Computed values

We ran DFT-PBEsol on Tl₂Cu₂SnS₄ (space group Ibam) and found that its formation energy is -0.31 eV per atom.
We ran BEEF-vdW on K₃B₆O₁₀Br (space group R3m) and found that its lattice constant a is 10.240 Å and its lattice constant c is 9.053 Å. As measured, K3B6O10Br (R3m) has a = 10.115, c = 8.859 Å (293 K, diffraction).
When BiTeI (space group P3m1) is calculated with HSEsol, the static dielectric constant is 26.3.
When perovskite potassium cobalt fluoride (space group Pm3̄m) is calculated with BLYP, the lattice constant a is 4.154 Å. When KCoF3 (Pm-3m) is measured, a = 4.071 Å (cubic perovskite, X-ray diffraction).
We ran an optimally tuned hybrid with spin-orbit coupling on Ba₅(BO₃)₃F (space group Pnma) (r2SCAN-optimized structure) and found that its calculated band gap is 7.13 eV. When it is measured, the optical gap is 5.3 eV (orthorhombic, Sr5(BO3)3F type, single crystal, 300 K, optical absorption).
When silver orthovanadate (space group C2/c) is calculated with LAK, the formation energy is -1.42 eV per atom.
When B2 IrAl is calculated with SCAN, the formation energy is -1.21 eV per atom. In the lab, IrAl (Pm-3m) shows a formation enthalpy of -185 kJ/mol (give or take 0.018, by direct synthesis calorimetry).
We ran r2SCAN, Reuss's bound at 300 K on orthorhombic cobalt monophosphide and found that its bulk modulus is 187 GPa.